Computed values

Pb4LiCs3 (Cmcm) was studied in r2SCAN, where its E_f equals -0.35 eV atom⁻¹.

VBeSiO4 (Cmcm) was studied in r2SCAN+U, where its E_f equals -2.79 eV atom⁻¹.

Within r2SCAN, CuGaCr4S8 (F-43m) is found to have an E_f of -0.99 eV atom⁻¹.

In the lab, Mo2N (I41/amd) shows a formation enthalpy of -81.9 kJ/mol (at 298 K, by combustion calorimetry). dimolybdenum nitride (I4_1/amd) (nonmagnetic calculation) was studied in PBE, where its E_f equals -0.27 eV atom⁻¹.

Within r2SCAN, OsMn2Li3O6 (C2/m) is found to have an E_f of -1.82 eV atom⁻¹.

Sn2PbBrF5 (Cm) was studied in r2SCAN+rVV10, where its E_f equals -2.25 eV atom⁻¹.

LiGeP (R3m) was studied in rev-vdW-DF2, where its E_f equals -0.31 eV atom⁻¹.

lithium calcium aluminium fluoride (P312) was studied in HSE06, where its E_f equals -3.64 eV atom⁻¹.

Within r2SCAN+rVV10, delafossite AgLuO2 is found to have an E_f of -2.50 eV atom⁻¹.

U3K2O9 (P4mm) was studied in r2SCAN, where its E_f equals -3.21 eV atom⁻¹.

Cu2FeVO4 (P2/m) was studied in r2SCAN+U, where its E_f equals -1.53 eV atom⁻¹.

NaNi4P2 (P42/mnm) was studied in r2SCAN+rVV10, where its E_f equals -0.49 eV atom⁻¹.

As measured, K2PtCl4 (P4/mmm) has a formation enthalpy of -1059 kJ/mol (tetragonal). dipotassium tetrachloroplatinate (P4/mmm) was studied in PBE, where its E_f equals -1.39 eV atom⁻¹.

BaMnPF (P4/nmm) was studied in r2SCAN+rVV10, where its E_f equals -2.27 eV atom⁻¹.

Within r2SCAN+U, CrLiCl2F (Pmmm) is found to have an E_f of -1.69 eV atom⁻¹.

Within LDA, Lu3GaO6 (Cmc21) is found to have an E_f of -3.48 eV atom⁻¹.